First-principles data

compound & space group & case & functional & remark & result & experiment \\
\hline
monoclinic BaPd$_{3}$Si$_{5}$ & Cm & - & r²SCAN & - & volume 19.4 Å³/atom & - \\
orthorhombic AgTaS$_{3}$ & Pnma & - & r²SCAN & - & magnetic moment 0.00 μB/atom & - \\
SrAuSb & P63/mmc & - & r2SCAN+rVV10 & - & volume 27.7 Å³/atom & volume 27.40 Å³/atom (diffraction) \\
Cu4GeSi3O12 & Pmm2 & - & r2SCAN+U+rVV10 & - & magnetic moment 0.00 μB/atom & - \\
tetragonal CaLa$_{3}$Fe$_{2}$Ti$_{2}$P$_{2}$N$_{6}$ & P4mm & - & r²SCAN & - & volume 15.2 Å³/atom & - \\
Sc3Co3GaGe2 & P-62m & - & r²SCAN & - & volume 15.6 Å³/atom & - \\
NiAs-type iron(II) oxide & - & - & r2SCAN+rVV10 & - & volume 9.2 Å³/atom & FeO (R-3m): volume 10.07 Å³/atom (8 K, diffraction) \\
orthorhombic Sc$_{2}$TiAl & Cmcm & - & r²SCAN & the magnetic order is undecided & magnetic moment 0.62 μB/atom & - \\
orthorhombic SrNbN$_{3}$ & Immm & - & r²SCAN & - & formation energy -0.96 eV/atom & - \\
orthorhombic Ti$_{2}$RuO$_{6}$ & Cmmm & - & r2SCAN+U, by a search for non-collinear orders & - & net moment with spins free to turn 0.00 μB per formula unit & - \\
orthorhombic Ca$_{3}$Ag$_{4}$Si$_{3}$ & Cmc2$_{1}$ & - & r²SCAN & - & volume 21.7 Å³/atom & - \\
monoclinic MgW$_{3}$O$_{8}$ & C2/m & - & r2SCAN+U & - & formation energy -2.27 eV/atom & - \\
triclinic MgSi$_{2}$Se$_{5}$ & P$\bar{1}$ & - & r2SCAN+rVV10 & - & magnetic moment 0.00 μB/atom & - \\
Cu3Zn2O5 & I4/mmm & - & r²SCAN & - & formation energy -0.96 eV/atom & - \\
Rh2TaSn & I4/mmm & - & r²SCAN & - & bulk modulus 223 GPa & - \\
triclinic Ca$_{2}$Bi$_{2}$SiO$_{4}$(PO$_{4}$)$_{2}$ & P1 & - & HSE06 & - & calculated least direct gap 4.62 eV & - \\
trigonal Hf$_{3}$V$_{7}$MnAl & P3m1 & - & r²SCAN & the magnetic order is undecided & largest atomic moment 3.73 μB; magnetisation 0.14 T; size of the spin polarisation at Fermi level 7 %; lead of parallel spins over the best other order 6 meV per magnetic atom & - \\
orthorhombic Cu$_{4}$SiO$_{6}$ & C222 & - & r2SCAN+U & - & magnetic moment 0.00 μB/atom & - \\
rhombohedral BiTiOsO$_{6}$ & R3 & (10$\bar{1}$1)-oriented surface & r²SCAN & perhaps lowered by a distortion & surface energy 0.91 J/m2 & - \\
SrTaCu2As3 & Pnma & - & r2SCAN+rVV10 & - & magnetic moment 0.00 μB/atom & - \\
tetragonal B2Mg2Rh5Zn & P4/mbm & (110)-oriented surface & r²SCAN & - & work function 4.32 eV & - \\
CuCr2O6 & P42/mnm & - & r2SCAN+U+rVV10 & - & density 5.18 g/cm³; energy above competing phases 107 meV/atom; states at Fermi level 0.24 per eV per atom & - \\
cubic La$_{2}$FeGa$_{6}$ & Fm$\bar{3}$m & double counting: fixed, bands: r2scan, kelvin: 600 & r2SCAN+DMFT at 600 K with a fixed double counting & - & magnetic ions' share of the states at the poorer edge of the gap by DMFT, taken as 0 if there is no gap or a wide band sets it 0.00 % & - \\
monoclinic LaSc$_{2}$NbS$_{6}$ & P2$_{1}$/m & - & r2SCAN+rVV10 & - & density 4.21 g/cm³; energy above competing phases 123 meV/atom; cohesive energy 5.78 eV/atom; states at Fermi level 0.08 per eV per atom & - \\
orthorhombic Y$_{2}$MnBBi & Cmm2 & - & r2SCAN+rVV10 & - & calculated band gap 0.00 eV & - \\
triclinic Na$_{4}$WO$_{5}$ & P$\bar{1}$ & - & HSE06 & - & calculated band gap 4.99 eV & - \\
monoclinic Cu$_{3}$In$_{3}$Ga$_{2}$P$_{2}$S$_{6}$ & Cm & - & r2SCAN+rVV10 & - & bulk modulus 79 GPa & - \\
trigonal KSrLaTi$_{2}$ReO$_{9}$ & P3m1 & - & r2SCAN+U & - & largest atomic moment 1.15 μB; magnetisation 0.00 T; lead of parallel spins over the best other order -146 meV per magnetic atom & - \\
ZnSbCl7 & P-1 & - & r2SCAN+rVV10 & - & formation energy -1.07 eV/atom & - \\
monoclinic Co$_{3}$Se$_{4}$ (tricobalt tetraselenide) & C2/c & - & r²SCAN & - & formation energy -0.30 eV/atom & Co0.75Se (alloy, γ): formation enthalpy -54.5 kJ/mol (298.15 K, recalculated from 700 K with estimated heat capacity, electrochemical cell EMF) \\
hexagonal RhZrSbSe$_{5}$ & P6$_{3}$mc & - & r2SCAN+rVV10 & - & calculated band gap 0.00 eV & - \\
ErYO2(SeO4) & P21/m & - & r2SCAN+rVV10 & - & formation energy -2.64 eV/atom & - \\